Simulation summary

GGA-PBE predicts that NaSnSb (space group #129) has a bulk modulus B of 24 GPa. GFN1-xTB (tight binding) predicts that In2PAs (space group P3m1) (P3m1 order with 12% unlike pairs) has an atomic volume of 27.2 Å³/atom. LDA (VWN) predicts that Co3Pd (space group #44) (spin polarisation off) has an electronic density of states near the Fermi level (within about 0.4 eV) of 2.536 states/eV per atom. HSE predicts that Ba2MnMoO6 (space group I4/mmm) (remark: not the ground state; doubtful: the step to a band edge, which was taken from another method's bands, may not hold here) has a computed bandgap energy of 1.39 eV. MACE-MPA-0+D3(BJ) (machine-learned potential) predicts that LaYNb2O8 (space group #5) has an atomic volume of 13.3 Å³/atom. optB86b-vdW gives PbSrTi2O6 (space group #25) (remark: doubtful) a harmonic average of the effective mass of holes over crystal directions of 1.450 mₑ. GGA-PBEsol gives anti-CdCl2-type caesium oxide (under 4 GPa pressure) a computed lowest direct bandgap of 2.544 eV. Measurements on Cs2O (R-3m) at ambient pressure find a smallest direct gap of 2.2 eV (powder, 4.2 K, optical absorption). r2SCAN+rVV10 gives Sn2C3 (space group #160) an electronic density of states near the Fermi level (within about 0.2 eV) of 0.155 states/eV per atom. PBE+D3(BJ) predicts that MoReS2Se2 (space group P3m1) has an atomic volume of 18.2 Å³/atom. GGA-PBE gives K2TaNbO6 (space group P4/mmm) (+1% biaxial strain in the (001) plane) an E_strained − E_unstrained of 3.485 meV per atom and an average in-plane stress (tensile positive) of 4.184 GPa. GGA-PBE gives Na2CuF4 (space group #14) (+3% [010] uniaxial strain, lateral dimensions fixed) (remark: doubtful) a harmonic average of the effective mass of holes over crystal directions of 8.482 mₑ. DFT-LDA gives HO (space group #92) a harmonic average of the effective mass of holes over crystal directions of 5.553 mₑ, a G_VRH of 30.78 GPa, an E_VRH of 75.67 GPa, a stiffness matrix element C11 of 144.7 GPa and a stiffness matrix element C12 of 24.49 GPa.